DFT results

1. CsCl-type VMn, (110) facet, 8.1 Å film: DFT (PBE) (remark: doubtful) surface energy σ 3.1 J m-2
2. WGeSi, (100) film, about 8 Å thick, with C for the outermost Ge: DFT (PBE) workfunction 4.7 eV
3. lanthanum iridium germanide LaIrGe3 [I4mm], (100) facet, 4.5 Å film: DFT (PBE) ⟨d_NN⟩ 2.629 Å, z_max − z_min of the slab's atomic positions 3.023 Å, minimum distance between any two atoms 2.477 Å
4. YNbPd, (110) film, about 9 Å thick, with Ag for the outermost Pd: DFT (PBEsol) workfunction 3.4 eV
5. PbBi [P4/mmm], (110) surface, 15.0 Å film: r2SCAN+SOC DOS within ~0.2 eV of E_F 0.558 states/eV per atom
6. In6SbAs4P [Cm]: DFT (PBE) (remark: doubtful: it includes the strain energy of another functional's geometry) enthalpy of mixing ΔH_mix from the Cmc21 end members In3As2P and In3SbAs2 6.797 meV/atom
7. aluminum nitride AlN, As_N defect, 1 in 18: DFT (PBE) calculated largest energy gap near the Fermi level 2.804 eV, calculated energy separation between the highest filled and lowest empty states 2.804 eV; vs experiment: undoped AlN (P63mc): band gap = 6.28 eV
8. Ga3PAs2 [Imm2], (010) facet, 6.0 Å film: r2SCAN meta-GGA calculated E_gap 0.7 eV
9. rock-salt ZrN, V_N^{0} defect, 54-atom cell: DFT (PBEsol) DOS within ~0.4 eV of E_F 0.341 states/eV per atom
10. TiTaCN [R3m]: DFT-LDA DOS within ~0.4 eV of E_F 0.334 states/eV per atom
11. ordered SnS1.5Se0.5 [Cm]: r2SCAN+D3(BJ) average spacing between adjacent layers 6.040 Å
12. Pd2Ni3 intermetallic [C2/m], (100) facet, 7.3 Å film: EAM (force field) surface energy σ 1.8 J m-2
13. lead tin oxide PbSnO3 [Cmcm]: DFT (PBE) calculated direct band gap 2.156 eV; vs experiment: PbSnO3 (Fd-3m): band gap = 2.8 eV (powder, UV-vis diffuse reflectance)
14. ordered Sc0.5In0.5N [P2/m]: r2SCAN meta-GGA volume per atom 12 Å3/atom
15. Mg4AsCl5 [P31m], S_Cl defect (site 2 of 2), 1 in 15: PBE0@PBE calculated largest energy gap near the Fermi level 2.977 eV, calculated energy separation between the highest filled and lowest empty states 1.036 eV, net spin magnetic moment per cell 1 μB, highest spin moment of any atom 0.190 μB
16. In3NAs2 [Imm2], (100) facet, 8.0 Å film: WC electron affinity 4.3 eV
17. cadmium tin oxide CdSnO3 [R32]: DFT (PBE) (remark: doubtful) hole effective mass (harmonic mean over directions) 1.758 m_e
18. hexagonal close-packed Os, N_i^{0} defect, under +1.5% of biaxial strain in the (0001) plane, 36-atom cell, from the pure elements: PET-OMat-S (machine-learned potential) formation enthalpy 3.2 eV
19. beta-Y2Si2O7 [C2/m]: revPBE calculated E_gap 5.2 eV
20. ordered Mg0.5Zn0.5O [R-3m], (11-20) facet, 9.1 Å film: rigid-ion Morse (force field) surface energy σ 2.0 J m-2
21. InGaNAs [R3m], (11-20) facet, 5.4 Å film: DFT (PBEsol) ionization potential 4.7 eV
22. 2H-Ge, (10-10) facet, 3.5 Å film, hydrogen-capped: DFT (PBE) ionization potential 4.8 eV
23. lutetium nickel phosphide LuNiP [F-43m]: AM05 calculated largest energy gap near the Fermi level 0.581 eV, calculated energy separation between the highest filled and lowest empty states 0.581 eV
24. Bi2Sb2Se3Te3, neutral Te-on-Se antisite (next to 3 Bi and 3 Sb) in a sheet, 20-atom cell: DFT (PBE) (remark: doubtful) electron affinity 4.9 eV
25. rock-salt BaSe, (110) facet, 4.7 Å film: r2SCAN meta-GGA electron affinity 1.4 eV; vs experiment: BaSe (cubic, Fm-3m): electron affinity = 0.95 eV (298 K)
26. Mo2Se3Te [P3m1], Bi substituting for Se (site 3 of 3), under -1.5% of biaxial strain in the (0001) plane, 1 in 12: r2SCAN+D3(BJ) (remark: doubtful: it includes the strain energy of another functional's geometry) substitution energy E_sub 2.2 eV
27. hcp Cd, (10-11) facet, 11.9 Å film: DFT-LDA (remark: doubtful: the cells may differ in a second way, such as a distortion that only some of them made, so their differences needn't come from the stated change) workfunction 4.2 eV; vs experiment: Cd (hcp (A3), P63/mmc): work function = 4.04 eV (photoelectric)
28. 1T-HfSe2, 2D sheet, 4 layers: PBE+D3(BJ) ionization potential 5.4 eV
29. Al3P2As [Imm2], Sn_Al defect (next to 2 As and 2 P), 1 in 15: BLYP (remark: doubtful: it includes the strain energy of another functional's geometry) substitution energy E_sub 2.9 eV
30. molybdenum gallium silicide MoGaSi [P3212], (0001) facet, 13.2 Å film: PET-OMAD-S (machine-learned potential) surface energy σ 2.2 J m-2
31. Be12Pt intermetallic [I4/mmm], C_i^{0} defect, 52-atom cell, Pt-rich: DFT (PBE) formation enthalpy 3.1 eV
32. phenacite-type Ge3N4, (0001) facet, 6.2 Å film: PBE+D3 electron affinity 4.9 eV